Computed values

TaCo2Al in P4/mmm, Cu substituting for Co, 25% Cu by PBE -> density of states within about 0.4 eV of the Fermi level 0.721 states/eV per atom
monoclinic Nb2CN in C2/m by PBE -> density of states within about 0.4 eV of the Fermi level 0.377 states/eV per atom
tetragonal La6In2CO in P4/mmm, point defect Cl_{O}, 1 in 4 by PBE -> density of states within about 0.4 eV of the Fermi level 0.687 states/eV per atom
Au2ZnSnTe4 in I-42m, Al substituting for Sn, 1 in 4 by PBEsol -> density of states within about 0.4 eV of the Fermi level 0.254 states/eV per atom
ScTiH4 in R-3m, neutral Sc-on-Ti antisite, 24-atom cell by PBE -> density of states within about 0.4 eV of the Fermi level 0.281 states/eV per atom
hexagonal MoN in P63/mmc, neutral point defect V_{Mo} (site 2 of 2), 32-atom cell by revPBE -> density of states within about 0.4 eV of the Fermi level 0.421 states/eV per atom
tetragonal TiCuAl4 in I4/mmm by LDA (remark: doubtful) -> density of states within about 0.4 eV of the Fermi level 0.744 states/eV per atom
rhombohedral AuInO2 in R-3m, point defect N_{O}, 25% N by TPSS -> density of states within about 0.4 eV of the Fermi level 0.457 states/eV per atom
tetragonal Ba4TiFeTa2O12 in I4/mmm by PBEsol -> density of states within about 0.4 eV of the Fermi level 0.177 states/eV per atom, spin polarisation near the Fermi level -85.10 %, largest spin moment on one atom 3.699 μB, energy of mixing from Ba2FeTaO6 and Ba2TiTaO6 in the P4/mmm structure -25.69 meV/atom
monoclinic Pb3Si3N8 in C2 by SCAN (remark: doubtful) -> density of states within about 0.4 eV of the Fermi level 0.032 states/eV per atom
trigonal WNbS3Te in P3m1 by LDA (remark: doubtful) -> density of states within about 0.4 eV of the Fermi level 0.484 states/eV per atom
orthorhombic Nb3Al5 in Pmmm, point defect Ga_{Al} (site 1 of 4), 1 in 20 by PBEsol -> density of states within about 0.4 eV of the Fermi level 0.523 states/eV per atom
orthorhombic Ta3Nb3Sn2 in Pmm2, point defect Zr_{Ta} (site 2 of 2), 16.7% Zr by PBEsol (remark: doubtful) -> density of states within about 0.4 eV of the Fermi level 1.036 states/eV per atom
Ta3Hf2MnSb2 in Pm by r2SCAN -> density of states within about 0.4 eV of the Fermi level 0.714 states/eV per atom, spin polarisation near the Fermi level -7.96 %, largest spin moment on one atom 3.107 μB
Nb2MoReS8 in Pmm2, neutral Nb vacancy (site 2 of 2), 24-atom cell by r2SCAN+rVV10 -> density of states within about 0.4 eV of the Fermi level 0.537 states/eV per atom
SrCuOS in Pm, Se substituting for S (next to 1 Cu), 1 in 8 by AM05 (remark: doubtful) -> density of states within about 0.4 eV of the Fermi level 0.331 states/eV per atom
cubic Mg2AgZn in Fm-3m, point defect Cu_{Ag}, 1 in 8 by PBE -> density of states within about 0.4 eV of the Fermi level 0.284 states/eV per atom
trigonal TaNbC in P3m1, neutral point defect V_{Nb}, 27-atom cell by PBEsol -> density of states within about 0.4 eV of the Fermi level 0.491 states/eV per atom
Cu2SO, isolated sheet by PBE+D2 (remark: doubtful: the average over energy may be far from the value at the Fermi level itself, and can even change the other way) -> density of states within about 0.4 eV of the Fermi level 0.447 states/eV per atom
WIrO4 in I41md, neutral W vacancy, 24-atom cell by PBEsol -> density of states within about 0.4 eV of the Fermi level 0.415 states/eV per atom
C14 Laves phase TiFe2 by PBEsol -> density of states within about 0.4 eV of the Fermi level 1.308 states/eV per atom, spin polarisation near the Fermi level -10.09 %, largest spin moment on one atom 0.909 μB [expt.: ordered moment 1.4 μB (for Fe, the largest, on the 6h site, at 4 K)]
trigonal Sn2S2SeTe in P3m1 by PBE+D3 (remark: doubtful) -> density of states within about 0.4 eV of the Fermi level 0.258 states/eV per atom
tetragonal Ir2Pd in I4/mmm, point defect In_{Ir}, 1 in 18 by PW91 -> density of states within about 0.4 eV of the Fermi level 1.194 states/eV per atom
HfTaSe4, point defect Cl_{Se} (next to 1 Hf and 2 Ta) in a sheet, under -3% of biaxial strain in its plane, 4.17% Cl by PBE -> density of states within about 0.4 eV of the Fermi level 0.291 states/eV per atom
Fe3CoB2 in Fmm2, Mn substituting for Fe (next to 4 B, 3 Co and 8 Fe), under +1.6% of biaxial strain in the (010) plane ({110} on the underlying tetragonal axes), 8.33% Mn by LDA -> density of states within about 0.4 eV of the Fermi level 0.919 states/eV per atom, spin polarisation near the Fermi level -3.97 %, net spin moment of the cell 20.97 μB, largest spin moment on one atom 1.636 μB
hexagonal ReB2 in P63/mmc, point defect Mo_{Re}, 25% Mo by PBEsol -> density of states within about 0.4 eV of the Fermi level 0.266 states/eV per atom
MoPt2 in Immm, neutral Mo vacancy, 27-atom cell by PBEsol -> density of states within about 0.4 eV of the Fermi level 0.673 states/eV per atom
A15 Mo3Si in Pm-3n, point defect W_{Mo}, 8.33% W by PBEsol -> density of states within about 0.4 eV of the Fermi level 0.459 states/eV per atom
C14 Mg2Y in P63/mmc by PBEsol -> density of states within about 0.4 eV of the Fermi level 1.106 states/eV per atom
Fe3Ag in Pm-3m by r2SCAN -> density of states within about 0.4 eV of the Fermi level 0.872 states/eV per atom, spin polarisation near the Fermi level -68.93 %, largest spin moment on one atom 2.996 μB
CaCd3 in Pm-3m by r2SCAN (remark: doubtful) -> density of states within about 0.4 eV of the Fermi level 0.497 states/eV per atom
Pt6NiPdSi8 in Cm by PBEsol -> density of states within about 0.4 eV of the Fermi level 0.254 states/eV per atom, energy of mixing from Pt3NiSi4 and Pt3PdSi4 in the Pm structure 2.178 meV/atom